La substituting for Y in Mg2YPd4Al (R-3m) (1 in 4) was studied in r²SCAN+SOC, where its N(E) within ~0.4 eV of EF equals 0.391 states/eV per atom. NpN (Fm-3m) was studied in DFT-LDA, where its N(E) within ~0.4 eV of EF equals 2.048 states/eV per atom, its spin polarisation near the Fermi level equals 66.77 % and its max. atomic spin moment ms equals 2.195 Bohr magnetons. As measured, NpN (Fm-3m) has an ordered moment of 1.4 μB (polycrystal, for Np).